DFT results

C₅Hf₃Nb₂ (space group R3̄m), under 5 GPa pressure / DFT-r2SCAN / density of states within about 0.2 eV of the Fermi level: 0.273 states/eV per atom
VSnSe4 (space group P-3m1), -3.6% biaxial strain in the (0001) plane, other dimensions held / PBE+D3(BJ) (remark: doubtful: the average over energy may be far from the value at the Fermi level itself, and can even change the other way) / density of states within about 0.2 eV of the Fermi level: 0.372 states/eV per atom
Co₂FeMn (space group C2/m) / DFT-r2SCAN / density of states within about 0.2 eV of the Fermi level: 0.452 states/eV per atom / mean Fermi velocity: 4.931 10⁵ m/s / spin polarisation near the Fermi level: -35.09 % / largest spin moment on one atom: 3.281 μB
rock-salt InAs (space group Fm-3m), +0.8% biaxial strain in the (111) plane / SCAN / density of states within about 0.2 eV of the Fermi level: 0.537 states/eV per atom / mean Fermi velocity: 8.491 10⁵ m/s / energy relative to the unstrained cell: 0.975 meV/atom / mean in-plane stress, positive in tension: 0.864 GPa
NbNiGe2Si2 (space group C2), at 20 GPa / DFT-PBE / density of states within about 0.2 eV of the Fermi level: 0.623 states/eV per atom
Fe₂N (diiron nitride) (space group P3̄1m) / optB88-vdW / density of states within about 0.2 eV of the Fermi level: 1.088 states/eV per atom / spin polarisation near the Fermi level: -51.08 % / largest spin moment on one atom: 1.370 μB [lab value: Fe2N (Pbcn): ordered moment = 0.06 μB (for Fe, average moment per Fe)]
rutile TaO2 (space group P42/mnm) / DFT-r2SCAN / density of states within about 0.2 eV of the Fermi level: 0.373 states/eV per atom
Hf₃N₄Nb (space group R3̄m), (0001) plane strained biaxially by -3%, remaining dimensions unchanged / DFT-PBE (remark: doubtful) / density of states within about 0.2 eV of the Fermi level: 0.337 states/eV per atom / energy relative to the unstrained cell: 44.18 meV/atom
Ag (metallic silver) (space group I4/mmm) / DFT (LDA) / density of states within about 0.2 eV of the Fermi level: 0.269 states/eV per atom / mean Fermi velocity: 14.00 10⁵ m/s / energy relative to the fcc structure: 32.55 meV/atom
Si2C3 (space group R3m), at 6 GPa / GFN1-xTB (tight binding) (remark: doubtful: it relaxed to a cell whose proportions differ from the given one's by over 8%) / density of states within about 0.2 eV of the Fermi level: 0.173 states/eV per atom
LaH₂ (lanthanum dihydride) (space group Fm3̄m), in the unit cell of LuH₂ / MS2 / density of states within about 0.2 eV of the Fermi level: 0.217 states/eV per atom / mean Fermi velocity: 7.219 10⁵ m/s
Na3SbAs2Cl2 (space group Fmm2), at 6 GPa / WC (remark: doubtful) / density of states within about 0.2 eV of the Fermi level: 0.326 states/eV per atom
Ca₂Cl₅Hf₂Si (space group Immm) / DFT-PBE (remark: doubtful) / density of states within about 0.2 eV of the Fermi level: 0.222 states/eV per atom
CuO (copper monoxide) (space group P4₂/mmc) / DFT (LDA) / density of states within about 0.2 eV of the Fermi level: 0.554 states/eV per atom / mean Fermi velocity: 3.001 10⁵ m/s
HfSi₂V (space group Pmmm), in the unit cell of VTiSi₂ / DFT-PBEsol / density of states within about 0.2 eV of the Fermi level: 0.620 states/eV per atom / mean Fermi velocity: 4.236 10⁵ m/s
CoSc₆Te₂ (space group P6̄2m), uniaxially strained by -1% along [0001] / DFT-PBEsol / density of states within about 0.2 eV of the Fermi level: 1.238 states/eV per atom / energy relative to the unstrained cell: 0.677 meV/atom / uniaxial stress, positive in tension: -1.015 GPa
DyNbS₄ (space group I4̄m2), under 1 GPa pressure / DFT-PBEsol (remark: doubtful) / density of states within about 0.2 eV of the Fermi level: 1.131 states/eV per atom
FeMnNiPt (space group Pmmm), ε_biax = +3% in the (010) plane / SCAN (remark: not the ground state) / density of states within about 0.2 eV of the Fermi level: 0.801 states/eV per atom / mean Fermi velocity: 3.767 10⁵ m/s / spin polarisation near the Fermi level: -49.86 % / largest spin moment on one atom: 3.642 μB
NiSi₂ (nickel disilicide) (space group Fm3̄m) / DFT-r2SCAN / density of states within about 0.2 eV of the Fermi level: 0.271 states/eV per atom / mean Fermi velocity: 6.750 10⁵ m/s
LaO₆TiY₂ (space group P3m1) / DFT-r2SCAN / density of states within about 0.2 eV of the Fermi level: 0.226 states/eV per atom / spin polarisation near the Fermi level: 100 % / largest spin moment on one atom: 0.709 μB
CdLi₆Zn (space group R3̄m), ε_biax = -2.4% in the (0001) plane / TPSS / density of states within about 0.2 eV of the Fermi level: 0.433 states/eV per atom / energy relative to the unstrained cell: 4.374 meV/atom / mean in-plane stress, positive in tension: -1.342 GPa
CGeSi₂ (space group Cm), +1.2% [010]/[001] shear strain / DFT (LDA) / density of states within about 0.2 eV of the Fermi level: 0.130 states/eV per atom
orthorhombic nickel monogermanide (space group Pnma) / WC / density of states within about 0.2 eV of the Fermi level: 0.304 states/eV per atom
Sb₂SrZn₂ (space group P3̄m1), under 8 GPa pressure / DFT (LDA) (remark: doubtful) / density of states within about 0.2 eV of the Fermi level: 0.048 states/eV per atom
Ge₂Ru₆Si (space group P6̄), ε_biax = +0.5% in the (0001) plane / DFT (LDA) / density of states within about 0.2 eV of the Fermi level: 0.820 states/eV per atom / energy relative to the unstrained cell: 0.893 meV/atom / mean in-plane stress, positive in tension: 2.038 GPa
AuEu₂Pt (space group Fm3̄m), ε_biax = +2.4% in the (001) plane / DFT-PBEsol (remark: doubtful) / density of states within about 0.2 eV of the Fermi level: 1.628 states/eV per atom / spin polarisation near the Fermi level: 71.00 %
NiAs-type AlP (space group P63/mmc), at 2 GPa, started as NiAs type / r2SCAN+rVV10 / density of states within about 0.2 eV of the Fermi level: 0.109 states/eV per atom / enthalpy relative to the P63/mmc structure: -392.8 meV/atom
NiSe₂Zn (space group R3̄m), ε_biax = -2.4% in the (0001) plane / DFT-r2SCAN / density of states within about 0.2 eV of the Fermi level: 0.594 states/eV per atom / mean Fermi velocity: 5.050 10⁵ m/s / energy relative to the unstrained cell: 9.780 meV/atom / mean in-plane stress, positive in tension: -4.016 GPa
Cd₃Pt₃Sn₂ (space group Pmm2), ε_biax = +3% in the (001) plane / DFT-PBEsol (remark: doubtful) / density of states within about 0.2 eV of the Fermi level: 0.371 states/eV per atom
Co₂Fe₂NiPt (space group P4mm), ε_biax = +3.6% in the (001) plane / DFT-PBEsol / density of states within about 0.2 eV of the Fermi level: 0.802 states/eV per atom / spin polarisation near the Fermi level: -60.08 % / largest spin moment on one atom: 2.789 μB
ZnTlGe (space group P63mc), on the lattice of LiTlGe / DFT-PBEsol / density of states within about 0.2 eV of the Fermi level: 0.415 states/eV per atom
Sn2S2SeTe (space group P3m1), -0.75% biaxial strain in the (0001) plane / PBE+D3(BJ) / density of states within about 0.2 eV of the Fermi level: 0.243 states/eV per atom / energy relative to the unstrained cell: 1.049 meV/atom / mean in-plane stress, positive in tension: -0.830 GPa